DFT results

1. monoclinic RhBi₂: WC electronic density of states near the Fermi level (within about 0.4 eV) 0.365 states/eV per atom
2. titanium cobalt silicide Ti₃CoSi₂ (Pnnm): PBEsol bulk modulus K 165 GPa
3. Ga₆P₂As₃Sb (Pmm2): HSE06 theoretical width of the largest electronic gap close to EF 1.153 eV, theoretical HOMO-LUMO gap 1.153 eV
4. Cd3ZnSe2Te2 (Pm): HSE06 theoretical width of the largest electronic gap close to EF 1.348 eV, theoretical HOMO-LUMO gap 1.348 eV
5. CsRbPb₂Bi₂ intermetallic (Imm2), (010) surface plane, 10.5 Å film: N12 theoretical minimum direct band gap 0.373 eV
6. CdHgS2 (P3m1), (11-20) surface, 6.2 Å film: HSE12s (remark: doubtful: it includes the strain energy of another functional's geometry) surface energy 0.32 J m⁻²
7. potassium aluminum sulfide KAlS₂ (C2/c): HSE06 lattice parameter a 8.018 Å, length of lattice vector b 10.87 Å, length of lattice vector c 5.822 Å, calculated density 1.962 g/cc, mean nearest-neighbour distance 2.497 Å, angle between the a and c axes of the conventional cell 119.7 deg
8. In3Ga4P3As4 (Cm), Si substituting for P (site 2 of 3), 1 in 9: r2SCAN+D4+SOC (remark: doubtful) substitution energy 1.89 eV
9. NbV2Mo (P4/mmm), (110) surface, 4.3 Å film: PBEsol surface energy 2.68 J m⁻²
10. BaIrAs2 (Cmcm), (001) surface, 4.5 Å film: r²SCAN electron work function 2.85 eV
11. honeycomb layered Na₃SbCo₂O₆: PET-OMat-S (machine-learned potential) (remark: doubtful: the cell is unstable against strain in DFT) bulk modulus K 98 GPa
12. magnesium cadmium zinc telluride MgCdZn₃Te₅ (Cm): PBEsol lowest zone-center optical phonon frequency (negative if imaginary) 34.88 1/cm
13. barium osmium hydride Ba₂OsH₆ (Fm3̄m): r²SCAN theoretical bandgap 2.23 eV
14. Y2Ni6B (Fm-3m), (111) surface, 8.9 Å film: PBEsol surface energy 1.49 J m⁻²
15. Ca2Cu4SiGe (P-3m1), (10-10) surface, 7.1 Å film: PBEsol+D3 electronic density of states near the Fermi level (within about 0.2 eV) 0.331 states/eV per atom
16. Cd₂SnSiP₄(100) slab (I4̄), 8.6 Å film: HSE06 conduction band minimum below the vacuum level 3.92 eV
17. GeBi₄Te₇ (P3̄m1), Sb dopant on a Bi site (Sb_Bi) (site 2 of 2), 1 in 12: DD-RSH-CAM theoretical width of the largest electronic gap close to EF 0.652 eV, theoretical HOMO-LUMO gap 0.652 eV; vs experiment: undoped GeBi4Te7 (layered, alternating Bi2Te3 quintuple and GeBi2Te4 septuple layers, PbBi4Te7 type, P-3m1): band gap = 0.17 eV (single crystal, 23 K, ARPES)
18. hafnium platinum selenide Hf₆PtSe₂ (P6̄2m), (101̄0) surface plane, 12.8 Å film: PBEsol surface energy 1.36 J m⁻²
19. molybdenum copper selenide MoCu₃Se₄ (P4̄3m): BEEF-vdW electronic density of states near the Fermi level (within about 0.4 eV) 0.760 states/eV per atom
20. rubidium chromium vanadium chloride RbCrVCl₆, thin (112̄0)-oriented layer, about 9 Å thick: PBEsol maximum spin magnetic moment on a single atom 3.108 μB
21. In3Al2P4Sb (Cm), neutral In vacancy (site 3 of 3), 30-atom cell: r2SCAN+rVV10 (remark: doubtful) total magnetic moment per cell 1.022 μB
22. In₅P₄Sb (I4̄m2): MACE-MPA-0 (machine-learned potential) formation energy from the elements -0.19 eV atom⁻¹
23. La₃Pd₄ intermetallic (P2₁/m), neutral Pd vacancy (V_Pd) (next to 6 La and 3 Pd), 28-atom cell, La-rich: r²SCAN formation enthalpy 0.10 eV
24. RhCoNiAl₃ intermetallic (P3m1), (112̄0) surface plane, 6.1 Å film: HSE06 magnetic moment per atom 0.27 Bohr magnetons per atom